First-principles data

According to BEEF-vdW, ordered NaMg0.5Cd0.5As (P-4m2, No. 115) (remark: without LO-TO splitting) has an ω_max(Γ) of 268 1/cm.
According to DFT-HSE06, CuBa2O3 (Immm, No. 71) (under uniaxial strain of -0.5% in the [001] direction) has an atomic volume of 17.0 A^3/atom.
At the PBE0 level, LaGaOSe2 (Aem2) shows a calculated bandgap energy of 2.77 eV.
At the r2SCAN+SOC level, Ru2W3Ta (Cmm2, No. 35) shows a DOS near EF (about ±0.2 eV) of 0.901 states/eV per atom.
According to DFT (LDA), IrMoSr (P4/nmm, No. 129) has an E_form of -0.03 eV atom⁻¹.
According to DFT-HSE06, Ti3VSi2Ge2 (Pm, No. 6) has a calculated bandgap energy of 0.00 eV.
According to PET-OMAD-S (machine-learned potential), VMoSi2 (P2/m, No. 10) (remark: without LO-TO splitting) has an ω_max(Γ) of 411 1/cm.
At the DFT-HSE06 level, Ni5Re (P-62m, No. 189) shows an E_form of 0.20 eV atom⁻¹.
At the DFT-r2SCAN level, In4N3Sb (Pm, No. 6) (remark: without LO-TO splitting) shows an ω_max(Γ) of 526 1/cm.
According to DFT-PBEsol, Al4Nb3Ti (Pm, No. 6) has an atomic volume of 16.3 A^3/atom.
According to r2SCAN+rVV10, ZnNiVTi3 (Imm2, No. 44) (remark: doubtful: the cell and its end members may not have kept one structure) has an energy relative to the composition-weighted average of Ti4NiZn and V4NiZn in their P4/mmm forms of 52.65 meV atom⁻¹.
At the DFT-r2SCAN level, Na4Se3S (P3m1) shows a hole conductivity effective mass (directional harmonic mean) of 0.765 m_0, an ω_max(Γ) of the simulation cell of 348.8 1/cm and an energy relative to the composition-weighted average of NaSe and NaS in their P63/mmc forms of 6.411 meV atom⁻¹.
At the DFT-PBEsol level, NbCd2Ag (P4/mmm) (remark: without LO-TO splitting) shows an ω_max(Γ) of 187 1/cm.
According to DFT-r2SCAN, Al3Ag2Y (P6/mmm, No. 191) has an E_form of -0.37 eV atom⁻¹.
At the mBEEF level, Fe2CrCSn (P4/mmm, No. 123) (under uniaxial strain of -1.5% in the [001] direction) shows a magnetic moment per atom of 1.24 μB/atom.
At the DFT (LDA) level, stannous bromide (C2/m, No. 12) (remark: without LO-TO splitting) shows an ω_max(Γ) of 160 1/cm.
According to r2SCAN+rVV10, Ti3ZrHf2N6 (C2/m, No. 12) has a DOS near EF (about ±0.4 eV) of 0.381 states/eV per atom.
At the DFT-PBEsol level, TaSi4C4Sn (P3m1, No. 156) shows a density ρ of 5.962 g cm⁻³, an average distance from each atom to its closest neighbor of 1.970 Å, an a-axis lattice constant of 3.109 Å, a c of 15.30 Å and an average Ta-site bond length (3 nearest neighbors) of 2.639 Å.
According to DFT-r2SCAN, Cu3Rh2IrMg6 (C2/m, No. 12) (under an applied pressure of 12 GPa) has a longest Mg–neighbour distance in the first coordination sphere of 3.073 Å and a (V − V0)/V0 of -8.761 %.
According to SevenNet-0 (machine-learned potential), PdInF3 (Pm-3m, No. 221) has an atomic volume of 16.1 A^3/atom.
According to DFT-HSE06, LiZn3 (P63/mmc) has a DOS near EF (about ±0.2 eV) of 0.219 states/eV per atom.
At the SevenNet-0 (machine-learned potential) level, Al7As4Sb3 (R3m) shows a stiffness matrix element C44 of 19.47 GPa, a Poisson's ratio (Hill) of 0.324, a calculated Vickers hardness (empirical relation) of 3.363 GPa, a polycrystalline longitudinal sound velocity of 4.701 km/s, a transverse sound velocity vt of the polycrystalline aggregate of 2.400 km/s and a θD^el of 269.6 K.
At the MACE-MPA-0 (machine-learned potential) level, Ag2CdPt (P4mm, No. 99) (remark: without LO-TO splitting) shows an ω_max(Γ) of 149 1/cm.
At the DFT-r2SCAN level, Ca2N2S (C2/c, No. 15) (under uniaxial strain of +0.8% in the [010] direction) (remark: doubtful: the differences between the cells may be largely numerical noise or rounding; without LO-TO splitting) shows an ω_max(Γ) of 1583 1/cm.
At the DFT-PBEsol level, Sc3AlN4 (Pm-3m) (at 4 GPa) (remark: without LO-TO splitting) shows an ω_max(Γ) of 572 1/cm.
According to DFT-r2SCAN, Ga2Ru2Ge (P-3m1, No. 164) has an intrinsic resistivity at 300 K of 25.9 μΩ-cm.
When unstrained TiO2 (P42/mnm) is measured, the volume is 10.38 Å³/atom (diffraction). At the rigid-ion Morse (force field) level, TiO2(B) (C2/m) (+1% uniaxial strain along [001]) (remark: doubtful: it relaxed to a cell whose proportions differ from the given one's by over 8%) shows an atomic volume of 12.4 A^3/atom.
According to MACE-MPA-0 (machine-learned potential), Al2Ru (I4/mmm, No. 139) (under uniaxial strain of -2.25% in the [110] direction) has a lowest Γ-point phonon frequency excluding acoustic modes (imaginary reported as negative) of 232.1 1/cm.
Experimentally, CS14 (R-3m) at ambient pressure has a volume of 25.30 Å³/atom (diffraction). According to vdW-DF-cx, CS14 (R-3m) (at 3 GPa) has an atomic volume of 21.1 A^3/atom.
As measured, unstrained Se (trigonal selenium, P3121) has a highest zone-centre phonon of 237 cm⁻¹ (single crystal, A1, Raman). According to r2SCAN+D3(BJ), trigonal Se (P3121) (+3% biaxial strain in the (0001) plane) (remark: without LO-TO splitting) has an ω_max(Γ) of 243 1/cm.
At the PBEsol+U level, Cu2CrO2 (P-3m1) (remark: not the ground state) shows a DOS near EF (about ±0.2 eV) of 0.260 states/eV per atom, a spin polarization near the Fermi level of 68.91 % and a largest local spin magnetic moment μ_spin of 2.832 μ_B.
According to DFT-r2SCAN, AlB2-type niobium diboride (P6/mmm, No. 191) (biaxially strained by -0.8% in the (10-10) plane) has a lowest Γ-point phonon frequency excluding acoustic modes (imaginary reported as negative) of 426.2 1/cm.